DFT results

Calculations on CuMnBr4 (I-4) with r2SCAN+U+rVV10 yield a volume of 29 Å3/atom.

Calculations on orthorhombic Ca3Cu (#62) with GGA-PBE yield a volume of 32 Å3/atom.

With HSE06, we obtain for tetragonal Pb2TiSnO6 (#99) a volume of 13 Å3/atom.

Calculations on orthorhombic TlCuSb2Te4 (#36) with r2SCAN+rVV10 yield a formation enthalpy of -0.1 eV/atom.

With r²SCAN, we obtain for tetragonal La3MoN5 (#140) a volume of 16 Å3/atom.

With GGA-PBE, we obtain for TmAu3 (I4/mmm) a formation enthalpy of -0.7 eV/atom.

Calculations on trigonal LuBrF2 (#164) with PBE0 yield a calculated band-gap energy of 6.2 eV.

With r2SCAN+rVV10, we obtain for tetragonal KNaLaNbO5 (#129) a magnetization M of 0.0 μB per atom.

With r²SCAN, we obtain for lithium niobate-type magnesium titanate a volume of 10 Å3/atom. Experimentally, MgTiO3 (R-3) has a volume of 10.26 Å³/atom (diffraction).

With r²SCAN, we obtain for hexagonal Ti2Be3Si (#194) a largest local moment of 0.67 Bohr magnetons, a magnetization of 0.30 T, an absolute value of the spin polarization at EF of 41 % and an E(lowest non-FM order) − E(FM) of 11 meV per magnetic atom.

Calculations on rhombohedral CoNbCl6 (#146) with r2SCAN+U yield a formation enthalpy of -1.3 eV/atom.

With r²SCAN, we obtain for monoclinic YSbO4 (#13) a density of 6.02 g/cm³, a formation energy with respect to competing phases of 26 meV atom⁻¹ and a cohesive energy of 5.61 eV/atom.

Calculations on tetragonal HgZnGeSe4 (#82) with r2SCAN+rVV10 yield a density of 6.19 g/cm³, a formation energy with respect to competing phases of 19 meV atom⁻¹ and a cohesive energy of 2.90 eV/atom.

Calculations on BaBe2Ge2O7 (Pmn21) with r²SCAN yield a volume of 12 Å3/atom.

With r²SCAN, we obtain for orthorhombic Cu5Zn2O8 (#71) a density of 5.16 g/cm³, a formation energy with respect to competing phases of 95 meV atom⁻¹, a cohesive energy of 3.87 eV/atom and a density of states at the Fermi level of 0.29 per eV per atom.

With r2SCANh, we obtain for monoclinic SnAs2O7 (#14) a volume of 17 Å3/atom.